Q: What does SCAN give for B6 Ca1 (space group Pm-3m)?
A: The K_0 is 157 GPa.
In experiments on B6 Ca1 (Pm-3m), the bulk modulus is 170 GPa (powder, synchrotron XRD in a diamond anvil cell at room temperature).

Q: What does r²SCANh give for Al1 Sb1 (space group F-43m)?
A: The K_0 is 57 GPa.
Experimentally, Al1 Sb1 (F-43m) has a bulk modulus of 58 GPa (zincblende).

Q: What does vdW-DF-cx give for spinel ZnGa2O4 (space group Fd-3m)?
A: The K_0 is 183 GPa.
Experimentally, it has a bulk modulus of 233 GPa (spinel).

Task: estimate the PBE result for wurtzite ZnS.
Answer: K_0 69 GPa
In the lab, it shows a bulk modulus of 80 GPa (energy-dispersive x-ray diffraction in a diamond anvil cell).

Task: estimate the PBE0 result for alpha-Ca.
Answer: K_0 17 GPa
Experimentally, it has a bulk modulus of 18.3 GPa (fcc).

Q: What does RPBE, Reuss's bound, as under hydrostatic pressure give for rhombohedral Bi (space group R-3m)?
A: The K_0 is 15 GPa.
Experimentally, Bi (R-3m) has a bulk modulus of 30 GPa.

Q: What does r2SCAN give for cubic TlMnCl3?
A: The K_0 is 39 GPa.

Q: What does MS2 give for hcp Dy (space group P63/mmc)?
A: The K_0 is 42 GPa.
Experiment gives Dy (P63/mmc) a bulk modulus of 40.5 GPa (CRC handbook value).

Task: estimate the r²SCAN, Reuss's bound at 300 K result for orthorhombic perovskite NaMgF3.
Answer: K_0 71 GPa
In the lab, it shows a bulk modulus of 75.7 GPa (orthorhombic perovskite, 298 K, adiabatic, isotropic average).

Task: estimate the r²SCAN, Reuss's bound, as under hydrostatic pressure result for huntite-type GdFe3(BO3)4.
Answer: K_0 173 GPa

Q: What does r²SCANh give for mullite-type PbAlO(BO3)?
A: The K_0 is 90 GPa.

Q: What does AM05 give for α-Co (space group P63/mmc)?
A: The K_0 is 245 GPa.
Experimentally, Co (P63/mmc) has a bulk modulus of 191.4 GPa (hcp).

Task: estimate the r²SCAN+D4 result for CoSb3 (space group Im-3).
Answer: K_0 95 GPa
Measurements on CoSb3 (Im-3) find a bulk modulus of 84 GPa (skutterudite).

Task: estimate the RPA result for MnAl2O4 spinel (after r2SCAN+U structural relaxation).
Answer: K_0 196 GPa
In experiments on MnAl2O4 (Fd-3m), the bulk modulus is 200 GPa (single crystal, Brillouin scattering).

Task: estimate the r²SCAN+rVV10 result for TiBe12 (space group I4/mmm).
Answer: K_0 129 GPa
Measurements on it find a bulk modulus of 123 GPa.

Q: What does r²SCAN+D4 give for diopside (CaMgSi2O6)?
A: The K_0 is 119 GPa.
In the lab, it shows a bulk modulus of 114 GPa (diopside, 298 K, isothermal).

Task: estimate the PBE+D3 result for zinc blende AlAs.
Answer: K_0 73 GPa
Experimentally, AlAs (F-43m) has a bulk modulus of 78.1 GPa.

Q: What does r²SCAN+rVV10 give for rutile MgF2 (space group P42/mnm)?
A: The K_0 is 108 GPa.
In the lab, MgF2 (P42/mnm) shows a bulk modulus of 101 GPa (TiO2 type).

Task: estimate the AFQMC, under hydrostatic pressure result for tetragonal BaMoO4 (r2SCAN-optimized structure) (remark: in a supercell of 12 atoms, carried to the infinite crystal by the RPA).
Answer: K_0 67 GPa
Experimentally, BaMoO4 (I41/a) has a bulk modulus of 56 GPa (scheelite, high-pressure synchrotron powder X-ray diffraction).

Task: estimate the PBEsol result for chalcopyrite CuGaTe2.
Answer: K_0 56 GPa
In experiments on it, the bulk modulus is 51.5 GPa (from speeds of sound).

Task: estimate the PBEsol result for aluminate sodalite Ca4Al6WO16 (space group I-43m).
Answer: K_0 85 GPa
In the lab, Ca4Al6WO16 (sodalite type) shows a bulk modulus of 59 GPa.

Q: What does LAK, Reuss's bound, as under hydrostatic pressure give for delafossite PdCrO2?
A: The K_0 is 168 GPa.

Task: estimate the revPBE+D3 result for goslarite (ZnSO4·7H2O).
Answer: K_0 27 GPa

Task: estimate the BEEF-vdW result for NaClO3 (space group P213).
Answer: K_0 26 GPa
Measurements on NaClO3 (P213) find a bulk modulus of 25.58 GPa (cubic, 298 K, adiabatic, from single-crystal constants, ultrasonic pulse).

Q: What does PBE, Reuss's bound, as under hydrostatic pressure give for Nb1 Se3 (space group P21/m)?
A: The K_0 is 6 GPa.

Q: What does B3LYP give for PbFeO(BO3) (space group Pnma)?
A: The K_0 is 60 GPa.

Task: estimate the PBE0, Reuss's bound, as under hydrostatic pressure result for rutile GeO2 (space group P42/mnm).
Answer: K_0 247 GPa
Experimentally, it has a bulk modulus of 257.6 GPa (rutile structure, 298 K, adiabatic).

Task: estimate the PET-OMat, Reuss's bound at 300 K, on a structure that the potential relaxed and DFT didn't result for reedmergnerite (NaSi3BO8).
Answer: K_0 61 GPa
Experiment gives it a bulk modulus of 69 GPa (reedmergnerite, single crystal, high-pressure X-ray diffraction).

Task: estimate the optB86b-vdW result for alpha-Mg3Bi2 (space group P-3m1).
Answer: K_0 38 GPa
In the lab, it shows a bulk modulus of 37 GPa (trigonal CaAl2Si2-type, 300 K, equation of state fit to powder XRD).

Task: estimate the r²SCAN+D4 result for Rh (space group Fm-3m).
Answer: K_0 294 GPa
When it is measured, the bulk modulus is 270.4 GPa (measurement temperature between 1 and 300 K).

Q: What does r²SCANh give for RhSb3 (space group Im-3)?
A: The K_0 is 101 GPa.
In the lab, it shows a bulk modulus of 95 GPa (skutterudite, powder, 298 K, Birch fit below 10 GPa, B0' fixed at 6, high-pressure XRD).

Q: What does revPBE+D3 give for skutterudite PrRu4P12?
A: The K_0 is 186 GPa.
In the lab, it shows a bulk modulus of 207 GPa (filled skutterudite).